First-principles data

| Crystal | Symmetry | System | Theory | Remark | Result | experiment |
|---|---|---|---|---|---|---|
| Cr2AlC MAX phase | P63/mmc | - | GGA-PBEsol | - | logarithmically averaged phonon energy ħω_log 35.8 meV; product λ⟨ω²⟩ of EPC constant and mean square phonon frequency 416 meV² | - |
| LaNi₂Pt₃ | P6/mmm, #191 | - | r²SCAN | - | K0 178 GPa | - |
| Co₃Si | Cmcm, #63 | element: Si, hole: whole | r2SCAN, with a whole hole | - | cross-section σ at the first silicon K-edge NEXAFS peak with a full 1s hole 0.197 Mb | - |
| YSn | Cmcm, #63 | - | r²SCAN | - | mass per unit volume 6.26 g cm⁻³; ΔE vs. competing phases -17 meV per atom; energy of cohesion 4.54 eV per atom; density of states at the Fermi level 0.53 per eV per atom | - |
| Co2O3 | C2/m | - | r²SCAN | - | calculated bandgap energy 0.38 eV | Co2O3 (phase not stated): band gap = 1.8 eV (approximate value) |
| TaPtAs | Pnma, #62 | - | GGA-PBEsol | - | cell volume per atom 16.5 Å³/atom | - |
| CaCuZnMnSe4 | Pm | - | r²SCAN | - | net magnetization 0.00 Bohr magnetons per atom | - |
| Mg4Mn3Ga3 | Cmcm | - | r²SCAN | - | mass per unit volume 4.45 g cm⁻³; ΔE vs. competing phases -2 meV per atom; energy of cohesion 2.67 eV per atom; density of states at the Fermi level 0.47 per eV per atom | - |
| L12 Ni₃Pd | - | - | GGA-PBEsol | - | net magnetization 0.58 Bohr magnetons per atom | Ni0.75Pd0.25 (alloy, Fm-3m): saturation moment per atom = 0.59 μB |
| Cu₄MgO₃ | P2, #3 | - | r²SCAN | - | mass per unit volume 5.33 g cm⁻³; ΔE vs. competing phases 192 meV per atom; energy of cohesion 4.16 eV per atom | - |
| YTh₄CdAs₄ | I4/m, #87 | - | r²SCAN | - | cell volume per atom 27.5 Å³/atom | - |
| SrNbWO6 | Pmn21 | - | r²SCAN | the magnetic order is undecided | net magnetization 0.03 Bohr magnetons per atom | - |
| Sc₂SbTe₅ | P2/m, #10 | - | r2SCAN+rVV10 | - | largest atomic magnetic moment 0.32 Bohr magnetons; saturation magnetic polarisation Js 0.00 T | - |
| GeMo₂O₇ | C2/c, #15 | - | r2SCAN+rVV10 | - | net magnetization 0.00 Bohr magnetons per atom | - |
| NaMn3AlO8 | R-3m | - | HSE | - | net magnetization 0.00 Bohr magnetons per atom | - |
| antiperovskite Mn3InN | Pm-3m | - | r²SCAN | - | cell volume per atom 13.8 Å³/atom | - |